Calculated properties

Pb$_{7}$STe$_{6}$ (space group C2/m, No. 12), substitutional tin impurity at the lead site (Sn$_\text{Pb}$) (site 4 of 4), site fraction 1/21 / SCAN+rVV10 / calculated widest gap near the Fermi level: 0.704 eV / calculated gap between filled and empty levels: 0.704 eV
Mo4SSe4Te3 (space group Cm) / DFT-HSE06 / calculated widest gap near the Fermi level: 0.796 eV / calculated gap between filled and empty levels: 0.796 eV
ordered Hf$_{2.5}$Zr$_{0.5}$N$_{2}$O$_{3}$ (space group Cm, No. 8), neutral hafnium vacancy defect (v$_\text{Hf}$) (site 4 of 5), periodic cell with 32 atoms / AM05 / calculated widest gap near the Fermi level: 2.355 eV / calculated gap between filled and empty levels: 0.019 eV
gadolinium zirconate (space group Fd$\bar{3}$m, No. 227) / DFT-HSE06 / calculated widest gap near the Fermi level: 4.648 eV / calculated gap between filled and empty levels: 4.648 eV / largest spin moment on one atom: 6.934 μB
CaP2O4H4 (space group C2/c), N substituting for O (2-fold site), 1 in 16 / r2SCAN+D3(BJ) / calculated widest gap near the Fermi level: 3.543 eV / calculated gap between filled and empty levels: 1.747 eV
ZrCu$_{2}$S$_{3}$, neutral sulfur vacancy defect (v$_\text{S}$) (next to 2 Cu and 2 Zr) in a sheet, periodic cell with 36 atoms / HISS / calculated widest gap near the Fermi level: 1.635 eV / calculated gap between filled and empty levels: 1.635 eV
LiNbO3-type zinc metastannate (space group R3c, No. 161) / DFT-HSE06 / calculated widest gap near the Fermi level: 3.198 eV / calculated gap between filled and empty levels: 3.198 eV; vs observed: band gap 3.4 eV
Ca$_{5}$Ge$_{3}$O$_{11}$ (space group P$\bar{1}$, No. 2), substitutional bismuth impurity at the germanium site (Bi$_\text{Ge}$) (site 3 of 3), site fraction 1/6 / DD-r2SCANH (remark: doubtful) / calculated widest gap near the Fermi level: 3.636 eV
Bi$_{2}$OS$_{2}$ (space group Ibam, No. 72), substitutional arsenic impurity at the bismuth site (As$_\text{Bi}$), site fraction 1/12 / DFT-HSE06 (remark: doubtful: the cells may differ in a second way, such as a distortion that only some of them made, so their differences needn't come from the stated change) / calculated widest gap near the Fermi level: 2.361 eV / calculated gap between filled and empty levels: 2.361 eV; vs observed: undoped Bi2OS2 (tetragonal layered, CeOBiS2 type, P4/nmm): band gap 0.99 eV (powder, diffuse reflectance)
Lu$_{2}$S$_{2}$Te (space group Immm, No. 71), substitutional phosphorus impurity at the sulfur site (P$_\text{S}$), site fraction 1/10 / DFT-HSE06 / calculated widest gap near the Fermi level: 1.591 eV / calculated gap between filled and empty levels: 0.421 eV / net spin moment of the cell: 1 μB / largest spin moment on one atom: 0.453 μB
Tl$_{2}$PdF$_{6}$ (space group P$\bar{3}$m1, No. 164) / optB88-vdW (remark: doubtful: the result may owe much to the strain of another method's geometry) / calculated widest gap near the Fermi level: 2.048 eV / calculated gap between filled and empty levels: 2.048 eV
ordered Sc$_{0.375}$In$_{0.375}$Ga$_{0.25}$N (space group C2/m, No. 12) / r2SCAN+rVV10 / calculated widest gap near the Fermi level: 1.840 eV / calculated gap between filled and empty levels: 1.840 eV
Pt2S3Se, Bi substituting for Pt (site 3 of 3) in a sheet, 1 in 12 / DFT-HSE06 / calculated widest gap near the Fermi level: 1.335 eV / calculated gap between filled and empty levels: 0.000 eV
ordered Ga$_{0.5}$Al$_{0.5}$P$_{0.25}$As$_{0.75}$ (space group Amm2, No. 38), substitutional cadmium impurity at the aluminum site (Cd$_\text{Al}$) (next to 2 As and 2 P), site fraction 1/8 / DFT-PBEsol / calculated widest gap near the Fermi level: 1.011 eV / calculated gap between filled and empty levels: 0.000 eV
Zr3TiO8 (space group P-43m), N substituting for O (4-fold site), 6.25% N / DFT-HSE06 / calculated widest gap near the Fermi level: 3.748 eV / calculated gap between filled and empty levels: 0.000 eV / net spin moment of the cell: 1 μB / largest spin moment on one atom: 0.552 μB
chalcopyrite MgSiP2 (space group I-42d), Sb substituting for Si, 1 in 16 / r2SCAN+D4 / calculated widest gap near the Fermi level: 1.571 eV / calculated gap between filled and empty levels: 0.000 eV; vs observed: undoped MgSiP2 (I-42d): band gap 2.2 eV
aluminum niobate (space group I4$_{1}$md, No. 109) / DFT-HSE06 / calculated widest gap near the Fermi level: 3.751 eV / calculated gap between filled and empty levels: 3.751 eV
Ag$_{3}$RbBr$_{6}$ (space group P1, No. 1), substitutional chlorine impurity at the bromine site (Cl$_\text{Br}$) (site 2 of 6), 16.7% Cl-doped / DFT-HSE06 / calculated widest gap near the Fermi level: 2.541 eV
Zn$_{5}$CdS$_{4}$Te$_{2}$ (space group P3m1, No. 156) / DFT-r2SCAN / calculated widest gap near the Fermi level: 0.649 eV / calculated gap between filled and empty levels: 0.649 eV
GeSi$_{2}$ (space group P2/m, No. 10), substitutional boron impurity at the silicon site (B$_\text{Si}$) (next to 4 Si), 3.12% B-doped / DFT-HSE06 / calculated widest gap near the Fermi level: 0.969 eV / calculated gap between filled and empty levels: 0.000 eV
Pb$_{7}$S$_{5}$SeTe (space group Cm, No. 8), neutral copper at an interstitial site (Cu$_\text{i}$), periodic cell with 42 atoms / optPBE-vdW / calculated widest gap near the Fermi level: 0.569 eV / calculated gap between filled and empty levels: 0.000 eV
TlNaCs$_{2}$F$_{6}$ (space group Fm$\bar{3}$m, No. 225), substitutional oxygen impurity at the fluorine site (O$_\text{F}$), 4.17% O-doped / DFT-HSE06 (remark: doubtful) / calculated widest gap near the Fermi level: 3.718 eV
MgZn3O4 (space group Cmmm) / RS-DDH / calculated widest gap near the Fermi level: 3.481 eV / calculated gap between filled and empty levels: 3.481 eV; vs observed: MgZn3O4 (alloy, P63mc): band gap 3.83 eV (film, optical absorption)
calcium titanate-type magnesium aluminate, substitutional carbon impurity at the oxygen site (C$_\text{O}$) (next to 3 Al), 4.17% C-doped / DD-RSH-CAM / calculated widest gap near the Fermi level: 4.448 eV / calculated gap between filled and empty levels: 4.448 eV / net spin moment of the cell: 2 μB / largest spin moment on one atom: 1.100 μB
IrSbTe (space group P2$_{1}$3, No. 198) / DFT-HSE06 / calculated widest gap near the Fermi level: 1.261 eV / calculated gap between filled and empty levels: 1.261 eV
chalcopyrite ZnSnP2 (space group I-42d) / r2SCAN+rVV10 / calculated widest gap near the Fermi level: 1.254 eV / calculated gap between filled and empty levels: 1.254 eV; vs observed: band gap 1.45 eV (chalcopyrite)
cubic antiperovskite Ca3GeO (space group Pm-3m), Sb substituting for Ge, 1 in 8 / DFT-r2SCAN / calculated widest gap near the Fermi level: 0.288 eV / calculated gap between filled and empty levels: 0.000 eV; vs observed: Ca3GeO (Imma): optical gap 0.8 eV (from a Tauc plot for a direct gap, at room temperature, by diffuse reflectance, on a pressed powder)
Cu$_{2}$MgF$_{8}$ (space group I422, No. 97) / DFT-HSE06 (remark: doubtful: two programs disagree under PBEsol) / calculated widest gap near the Fermi level: 3.698 eV / calculated gap between filled and empty levels: 3.698 eV
ZnO2 (space group Pa-3), Se substituting for O, 1 in 32 / DFT-HSE06 / calculated widest gap near the Fermi level: 3.824 eV / calculated gap between filled and empty levels: 3.824 eV; vs observed: ZnO2 (Pa-3): band gap 4.5 eV (nanostructure, optical measurement)
wolframite-type nickel molybdate, substitutional lithium impurity at the nickel site (Li$_\text{Ni}$), site fraction 1/4 / r2SCAN+rVV10 (remark: not the ground state) / calculated widest gap near the Fermi level: 1.236 eV / calculated gap between filled and empty levels: 0.000 eV; vs observed: undoped NiMoO4 (P2/c): band gap 1.7 eV (polycrystal, 295 K, optical reflectance edge)
ordered Hf$_{0.5}$Zr$_{0.5}$STe, substitutional bismuth impurity at the tellurium site (Bi$_\text{Te}$) (next to 2 Hf and 1 Zr) in a sheet, 8.33% Bi-doped / DFT-HSE06 / calculated widest gap near the Fermi level: 0.523 eV / calculated gap between filled and empty levels: 0.000 eV
cooperite (platinum(II) sulfide) / DD-r2SCANH / calculated widest gap near the Fermi level: 1.256 eV / calculated gap between filled and empty levels: 1.256 eV; vs observed: optical gap 0.8 eV (298 K)